* GaNi<sub>2</sub>Ge<sub>3</sub> (No. 20): r2SCAN+DMFT at 600 K with a fixed double counting, paramagnetic PM-state E<sub>gap</sub> (DMFT) 0.0 eV, ratio of the DMFT effective mass to the band mass 1.10, γ<sub>DMFT</sub> per f.u. 3.5 mJ/(mol K²), largest instantaneous local magnetic moment along one axis from DMFT 0.99 Bohr magnetons, largest screened local moment along one axis from paramagnetic DMFT 0.00 Bohr magnetons
* Ni<sub>2</sub>CdTeO<sub>6</sub> (No. 146): r2SCAN+U shear modulus 63 GPa, Young modulus 169 GPa
* Ba<sub>2</sub>SeO<sub>5</sub> (No. 62): diffusion Monte Carlo on cohesion (with LDA's fixed nodes, against r2SCAN) DMC correction to E<sub>coh</sub> -0.11 eV/atom
* Be<sub>2</sub>Si<sub>2</sub>AsP<sub>3</sub> (No. 5): diffusion Monte Carlo on cohesion (with LDA's fixed nodes, against r2SCAN) DMC correction to E<sub>coh</sub> -0.08 eV/atom
* CuCo<sub>3</sub>Dy<sub>3</sub> (No. 63): DFT (r2SCAN) density ρ 9.42 g cm⁻³, energy above the convex hull of competing phases 32 meV/atom, electronic density of states at the Fermi level N(E<sub>F</sub>) 0.35 per eV per atom
* YLiS<sub>2</sub> (No. 166): hybrid DFT (HSE06) theoretical band-gap energy 2.9 eV
* alpha-LiBO<sub>2</sub>: AFQMC on cohesion (with the RPA's size correction) AFQMC cohesive energy 5.88 eV/atom, correlation share of E<sub>coh</sub> 27 %
* MgAg<sub>2</sub>SiSe<sub>2</sub>S<sub>2</sub> (No. 5): DFT (r2SCAN) shear modulus 16 GPa, Young modulus 45 GPa
* ZrP<sub>2</sub>O<sub>7</sub> (No. 58): G₀W₀@r2SCAN (with r2SCAN's spin-orbit coupling added) theoretical direct QP gap (G₀W₀+SOC) 7.69 eV, theoretical E<sub>g</sub>,dir − E<sub>g</sub> (G0W0+SOC) 0.00 eV
* Ca<sub>2</sub>BaSi<sub>3</sub>O<sub>9</sub> (No. 2): r2SCAN+rVV10 theoretical band-gap energy 5.5 eV
* Al<sub>16</sub>Co<sub>7</sub>Zr<sub>6</sub> (No. 225): DFT (r2SCAN) shear modulus 101 GPa, Young modulus 244 GPa
* V<sub>4</sub>Bi<sub>6</sub>BaO<sub>20</sub> (No. 2): hybrid DFT (HSE06) modulus of elasticity (HSE06) 59 GPa, shear modulus 25 GPa, bulk modulus 32 GPa, minimum shear modulus 10.5 GPa, minimum Poisson's ratio ν<sub>min</sub> -0.239
* Cu<sub>2</sub>Sc (No. 139): DFT (r2SCAN) density ρ 6.42 g cm⁻³, energy above the convex hull of competing phases -6 meV/atom, cohesive energy per atom 4.18 eV/atom, electronic density of states at the Fermi level N(E<sub>F</sub>) 0.36 per eV per atom
* (010)-oriented PbCl2-type BaCl<sub>2</sub> surface: DFT (r2SCAN) surface energy 0.3 J/m2
* CoLa<sub>2</sub>CaO<sub>6</sub> (No. 148): r2SCAN+rVV10 (remark: the magnetic order is undecided) total magnetic moment per atom 0.1 μB/atom
* (11-21)-oriented InMg<sub>2</sub> surface (No. 189): DFT (r2SCAN) surface energy 0.6 J/m2
* Ca6N3H2Br (P-3m1): the RPA on formation and cohesion (on r2SCAN's orbitals) RPA formation energy -1.08 eV/atom, RPA cohesive energy 3.53 eV/atom
* V<sub>2</sub>LiNaO<sub>6</sub> (No. 15): DFT (r2SCAN) density ρ 2.84 g cm⁻³, energy above the convex hull of competing phases -6 meV/atom, cohesive energy per atom 5.43 eV/atom
* GaAcO<sub>3</sub> (No. 167): DFT (r2SCAN) heat of formation -3.0 eV/atom
* cubic BAs: hybrid DFT (HSE06) theoretical direct gap E<sub>g</sub>^dir 4.11 eV [measured: smallest direct gap = 4.12 eV (zinc blende, 300 K, spectroscopic ellipsometry)]
* (001)-oriented Nb<sub>2</sub>TiC<sub>2</sub> surface (No. 12): DFT (r2SCAN) surface energy 2.9 J/m2
* Zn<sub>5</sub>SeS<sub>4</sub> (No. 119): DFT (r2SCAN) total magnetic moment per atom 0.0 μB/atom
* CrBiO<sub>3</sub> (No. 62): hybrid DFT (HSE06) theoretical band-gap energy 3.3 eV [measured: CrBiO3 (monoclinic distorted perovskite, C2/c): band gap = 1.4 eV (powder, soft X-ray emission and absorption)]
* SrP (No. 189): DFT (r2SCAN) total magnetic moment per atom 0.0 μB/atom